Calculated properties

DFT (LDA) gives Ag5In in P-6m2 a formation energy from the elements of 0.0 eV/atom.
WC predicts that Ag$_2$SrGeCl$_6$ in R3, no. 146 (remark: doubtful) has a directional harmonic mean hole mass ⟨1/m$_h$*⟩⁻¹ of 1.488 m_e.
DFT-PBEsol predicts that NiLuZn in P-62m has a lowest q = 0 optical phonon frequency ν$_{opt}$ (minus sign if imaginary) of 59.72 1/cm.
PET-OMat-S (machine-learned potential) predicts that V$_2$Co in I4/mcm, no. 140 has a formation energy from the elements of -0.1 eV/atom.
In experiments on unstrained Ti2Sn (P63/mmc), the volume is 17.81 Å³/atom (diffraction). PET-OMat-S (machine-learned potential) predicts that Ti$_2$Sn in P6$_3$/mmc, no. 194 (under biaxial strain of -3% in the (0001) plane) has a V/N of 17 Å³/atom.
DFT-r2SCAN predicts that ScPt2Al3 in P6/mmm has a formation energy from the elements of -1.0 eV/atom.
DFT-PBEsol gives Cs$_2$TeI$_3$Cl$_3$ in Fmm2, no. 42 a CBM effective mass of 0.40 m_e.
rVV10 predicts that NbOCl$_2$Br in C2/m, no. 12 (2 GPa) (remark: without LO-TO splitting) has a highest phonon wavenumber at q = 0 (without LO–TO splitting) of 392 1/cm.
PBEsol+D3 gives InGa$_5$Sb$_6$ in R3, no. 146 (under biaxial strain of +2% in the (0001) plane) a V/N of 30 Å³/atom.
SOGGA11 gives BaPd$_2$Zn$_2$ in Fmmm, no. 69 an average DOS within approximately ±0.4 eV of the Fermi level of 0.393 states/eV per atom.
PET-OMat-S (machine-learned potential) gives MoNi$_5$ in P$\bar{6}$2m, no. 189 a lowest q = 0 optical phonon frequency ν$_{opt}$ (minus sign if imaginary) of 148.4 1/cm.
MACE-MPA-0 (machine-learned potential) predicts that MgYLu$_2$O in P4/mmm, no. 123 has a formation energy from the elements of -1.2 eV/atom.
DFT (LDA) gives CuPO$_2$ in I$\bar{4}$2d, no. 122 a V/N of 11 Å³/atom.
DFT-PBEsol gives ScAlIn in F-43m (remark: without LO-TO splitting) a highest phonon wavenumber at q = 0 (without LO–TO splitting) of 303 1/cm.
DFT-r2SCAN gives FrBrCl in C2/m, no. 12 (1 GPa) a static relative permittivity of 8.
As measured, KHF2 (I4/mcm) has a volume of 13.68 Å³/atom (diffraction). optPBE-vdW predicts that KHF$_2$ (potassium hydrogen fluoride) in R$\bar{3}$m, no. 166 has a V/N of 17 Å³/atom.
DFT-HSE06 predicts that B$_3$N$_2$As in R32, no. 155 has a theoretical band gap of 1.9 eV.
DFT-PBEsol gives VRu$_2$ in Immm, no. 71 ((100) plane strained biaxially by +1.6%, remaining dimensions unchanged) (remark: without LO-TO splitting) a highest phonon wavenumber at q = 0 (without LO–TO splitting) of 220 1/cm.
DFT-PBEsol gives Ba$_4$Ca$_4$Ga$_3$Sn in P1, no. 1 a formation energy from the elements of -0.4 eV/atom.
PET-MAD-S 1.6 (machine-learned potential) predicts that B$_5$N$_3$P$_2$ in Imm2, no. 44 has a θ$_D$ from the mean sound velocity of 1350 K.
GAM gives CsNO2 in C2 (remark: without LO-TO splitting) a highest phonon wavenumber at q = 0 (without LO–TO splitting) of 1375 1/cm.
SCAN+rVV10 predicts that SrBi$_2$ZrO$_6$ in R$\bar{3}$, no. 148 (remark: doubtful) has a directional harmonic mean hole mass ⟨1/m$_h$*⟩⁻¹ of 1.161 m_e.
In the lab, ZrSiO4 (zircon, I41/amd) shows a formation enthalpy of -2033.4 kJ/mol. RPA@r²SCAN predicts that ZrSiO$_4$ (zirconium orthosilicate) in I$\bar{4}$m2, no. 119 has a formation energy from the elements of -3.1 eV/atom.
SevenNet-l3i5 (machine-learned potential) gives In$_3$Al$_2$P$_2$As$_3$ in R3m, no. 160 (remark: without LO-TO splitting) a highest phonon wavenumber at q = 0 (without LO–TO splitting) of 412 1/cm.
DFT-r2SCAN predicts that YScIrNi in F$\bar{4}$3m, no. 216 has a formation energy from the elements of -0.7 eV/atom.
r²SCAN+D3(BJ)-ATM gives Mg$_5$S$_4$Te in I$\bar{4}$m2, no. 119 ((001) plane strained biaxially by +2%, remaining dimensions unchanged) a total energy per atom referenced to zero strain of 7.115 meV per atom and an average in-plane stress (tensile positive) of 2.255 GPa.
DFT-r2SCAN gives AlBNAs in Pmm2 (on the lattice of AlBNP) a lowest q = 0 optical phonon frequency ν$_{opt}$ (minus sign if imaginary) of 203.7 1/cm.
DFT (LDA) predicts that Na$_3$TeF in Pm$\bar{3}$m, no. 221 (under biaxial strain of -0.8% in the (001) plane) has a theoretical direct band gap of 2.603 eV.
DFT-r2SCAN predicts that Cu$_2$ZnHfS$_4$ in I$\bar{4}$2m, no. 121 (under biaxial strain of +1.6% in the (001) plane) has a strain perpendicular to the (001) plane of -2.237 %.
revTPSS gives FeCo2AlC in P4/mmm a theoretical band gap of 0.0 eV.
HSE06+BSE predicts that RbIO3 in Pmn21 has an index of refraction at 589 nm (excitons included) of 1.974.
DFT-HSE06 predicts that NbMoCu in P4/nmm, no. 129 has a theoretical band gap of 0.0 eV.